We ran r²SCAN+D4 on tetragonal MgCuZnCdSe4 (I-4) (at 6 GPa) and found that its V/N is 22.2 Å³ per atom. We ran DFT-LDA on tetragonal SrGeSSe (P4/mmm) and found that its V/N is 24.1 Å³ per atom. When cubic TaIrGe (F-43m) is calculated with AM05, the V/N is 17.6 Å³ per atom. When trigonal Rh2CoAl3 (P-3m1) is calculated with DFT (PBEsol), the V/N is 12.6 Å³ per atom. When tetragonal TiWCu (P4/nmm) (+1.2% biaxial strain in the (110) plane) is calculated with PET-MAD-S 1.6 (machine-learned potential), the V/N is 14.8 Å³ per atom. Measurements on unstrained HfO2 (P21/c) find a volume of 11.53 Å³/atom (diffraction). When cotunnite HfO2 (Pnma) (-1.2% biaxial strain in the (001) plane) is calculated with r2SCAN meta-GGA, the V/N is 9.8 Å³ per atom. We ran DFT (PBEsol) on monoclinic Rb2CaThSe4 (P2/m) and found that its V/N is 31.5 Å³ per atom. We ran PET-MAD-S 1.6 (machine-learned potential) on rhombohedral Hg7Se5Te2 (R-3m) and found that its V/N is 25.1 Å³ per atom. We ran r2SCAN meta-GGA on tetragonal ZrCu2Ga2 (I4/mmm) and found that its V/N is 15.4 Å³ per atom. We ran PET-OMAD-S (machine-learned potential) on W2Ru3Cu3 (Amm2) and found that its V/N is 13.2 Å³ per atom. When tetragonal Na2CdOTe (P4/mmm) is calculated with DFT (PBEsol), the V/N is 19.2 Å³ per atom. When monoclinic Cu2GeS3 (+0.8% uniaxial strain along [001]) is calculated with HISS, the V/N is 18.5 Å³ per atom.